Calculated properties

Compound & Symmetry & Case & Functional & Remark & Result & measured \\
\hline
TiVO4 & I-4m2 & - & LDA & - & density of states within about 0.2 eV of the Fermi energy 0.547 states/eV per atom; DOS spin polarization near E$_F$ 89.11 %; highest spin moment of any atom 0.860 Bohr magnetons & - \\
Ga3AlN4 & Pm & at 20 GPa & PBEsol & doubtful & orientationally averaged effective hole mass (harmonic average) 0.634 m₀ & - \\
tetragonal Ca$_2$ZnN$_2$ & I4/mmm & - & HSE06@PBE & - & calculated lowest direct bandgap 2.026 eV & smallest direct gap = 1.9 eV (crystalline Ca2ZnN2, powder) \\
rock-salt barium selenide & - & (001) biaxial strain, ε$_∥$ = +2.4%, ε$_⊥$ = 0 & PBE & without LO-TO splitting & highest Γ-point phonon frequency 103 cm^-1 & unstrained BaSe (Fm-3m): highest zone-centre phonon = 100 cm⁻¹ (infrared reflection TO mode) \\
monoclinic NaLiMn$_2$Te$_4$ & Pm & - & LAK & - & magnetization M 1.00 μB per atom & - \\
monoclinic SnPbBr$_4$ & P2/m & +3.6% shear, axes [010] and [001] & SCAN & - & orientationally averaged effective hole mass (harmonic average) 0.961 m₀ & - \\
Cd6S5Se & P3m1 & - & HSE06 & - & calculated band gap 1.77 eV & - \\
rhombohedral Si$_5$C$_4$Ge & R3m & - & PET-OMAD-S (machine-learned potential) & - & E$_{form}$ -0.03 eV atom⁻¹ & - \\